Calculated properties

Pt2NiSi3 in R3m, biaxially strained by -3% in the (11-20) plane
functional: rev-vdW-DF2
N(E) within ~0.2 eV of E_F: 0.428 states/eV per atom

BaPtTeS6 in P-31c
functional: DFT (r2SCAN)
volumetric mass density: 4.536 g/cc
average nearest-neighbor distance ⟨d_NN⟩: 2.471 angstrom
length of lattice vector a: 6.292 angstrom
unit-cell edge length c: 13.93 angstrom

Rb3TaTe4 in I-43m
functional: rMGGAC
direction-averaged hole mass m_h (harmonic mean): 0.971 mₑ

CdI2-type TiTe2, under uniaxial strain of +1% in the [11-20] direction, other dimensions fixed
functional: HSE06+D3(BJ)
calculated band gap E_g: 0.00 eV
experiment: unstrained TiTe2 (P-3m1): band gap = 0 eV (metallic, no gap)

La5Bi4Sb in Immm
functional: PET-OMat-S (machine-learned potential)
formation energy per atom: -1.08 eV per atom

Y2Mg3Si2 in C2/m
functional: DFT (r2SCAN)
volumetric mass density: 3.298 g/cc
average nearest-neighbor distance ⟨d_NN⟩: 2.715 angstrom
length of lattice vector a: 10.52 angstrom
b-axis lattice constant: 4.235 angstrom
unit-cell edge length c: 7.008 angstrom
lattice parameter β (conventional cell): 98.01 deg

B1 NpS, biaxially strained by +2.4% in the (001) plane
functional: HSE12s
remark: doubtful: the cells may be in different spin or electronic states, so their differences needn't come from the stated change
magnetization M: 2.18 μB/atom

C12H16Cl4N2O6Pt in P-1, pressurized to 8 GPa
functional: rVV10
remark: doubtful: the cell isn't fully relaxed
volume per atom: 8.7 Å^3/atom
experiment: C12H16Cl4N2O6Pt (P-1) at ambient pressure: volume = 11.36 Å³/atom (173 K, diffraction)

calcium-ferrite-type CaGa2O4 in Pnma
functional: MN12-SX
calculated smallest direct gap: 5.443 eV

Sb3TeS2 in P-3m1
functional: r2SCAN+D3(BJ)
m_e*: 0.19 mₑ

Au5In2Sn2 in P-3m1, pressurized to 2 GPa
functional: DFT-PBEsol
volume per atom: 20.8 Å^3/atom

Sc3AuGa3Ge2 in P-62m
functional: DFT (r2SCAN)
incompressibility: 94 GPa

ZrMn6GaPb5 in P-6m2
functional: optPBE-vdW
remark: not the ground state
volume per atom: 18.6 Å^3/atom

HfPd2In in P4/mmm
functional: PBEsol+DMFT
maximum dynamically screened moment of a d shell in the paramagnetic state: 0.033 μ_B
largest instantaneous d-electron local moment: 0.775 μ_B
effective mass enhancement: 1.012

PtSeS in Pm, ordered Pm structure with 46% unlike-atom pairs
functional: HSE06+D3
calculated band gap E_g: 1.01 eV

Sc8ZrN6 in R-3, pressurized to 3 GPa
functional: DFT (LDA)
N(E) within ~0.4 eV of E_F: 0.373 states/eV per atom

ScZrP2 in R-3m, [0001] axis strained uniaxially by -1.2%
functional: DFT (r2SCAN)
volume per atom: 18.5 Å^3/atom

ordered GeSe0.75Te0.25 in Pm, [010] axis strained uniaxially by -0.8%
functional: hybrid DFT (HSE06)
calculated band gap E_g: 1.04 eV

Ba2LaCoO6 in Fm-3m, +2% biaxial strain in the (001) plane, other dimensions held
functional: GAM
maximum local spin moment: 1.585 μ_B

Hg2ZnSeTe2 in P3m1, pressurized to 4 GPa
functional: DFT-PBEsol
reflectivity R(λ = 589 nm): 36.33 %
optical constant n at 589 nm: 3.513
optical constant n at 193 nm: 1.488
extinction coefficient k at 193 nm: 2.190

PuGa in Pm-3m
functional: DFT (r2SCAN)
magnetization M: 2.75 μB/atom

Al4P3Bi in I-42m
functional: DFT-PBEsol
remark: doubtful
direction-averaged hole mass m_h (harmonic mean): 0.266 mₑ

C26H28N4O2 in P21/c, at 1 GPa
functional: HSE06+D3(BJ)
calculated band gap E_g: 2.69 eV

VNi2Ga in P4/mmm
functional: MACE-MPA-0 (machine-learned potential)
volume per atom: 12.2 Å^3/atom
experiment: VNi2Ga (Fm-3m): volume = 12.23 Å³/atom (diffraction)